We ran DFT (r2SCAN) on CuAgIn (space group Pnma) and found that its volume is 17 Å³ per atom.

We ran r2SCAN+rVV10 on Y₆As₂Te₃S (space group C2/m) and found that its volume is 26 Å³ per atom.

When Ba₃Pd₂In₉ (space group Immm) is calculated with DFT (r2SCAN), the volume is 28 Å³ per atom.

We ran DFT (r2SCAN) on InCrSe₂ (space group R3̄m) and found that its volume is 24 Å³ per atom.

When CsCaCuBr₄ (space group P2₁/m) is calculated with r2SCAN+rVV10, the volume is 31 Å³ per atom.

We ran r2SCAN+rVV10 on K₅AtCl₄ (space group R3̄m) and found that its volume is 33 Å³ per atom.

When C₃H₈NaO₆P (space group P2₁/c) is calculated with r2SCAN+rVV10, the volume is 9 Å³ per atom. Experiment gives C3H8NaO6P (P21/c) a volume of 9.50 Å³/atom (150 K, diffraction).

When La₆CoAs₂ (space group Pmc2₁) is calculated with r2SCAN+rVV10, the volume is 28 Å³ per atom.

When Sr2AgPuO6 (space group C2/m) is calculated with r2SCAN+U, the volume is 15 Å³ per atom.

When CoMnGaO₄ (space group P4₁22) is calculated with r2SCAN+U, the volume is 11 Å³ per atom.

When BaAuPuS3 (space group Cmcm) is calculated with DFT (r2SCAN), the volume is 25 Å³ per atom.

When manganese monogermanide (space group P6₃/mmc) is calculated with DFT (r2SCAN), the volume is 16 Å³ per atom.

When C₂₈H₄₀NiO₂P₂ (space group P1̄) is calculated with r2SCAN+rVV10, the volume is 9 Å³ per atom.

We ran DFT (r2SCAN) on Hf₅NbSi₄ (space group P4/m) and found that its volume is 18 Å³ per atom.

We ran DFT (r2SCAN) on Zr₃FeAl₃Ge₂ (space group P6̄2m) and found that its volume is 17 Å³ per atom.

When Cs₃Ba(PO₄)₂ (space group C2/m) is calculated with DFT (r2SCAN), the volume is 20 Å³ per atom.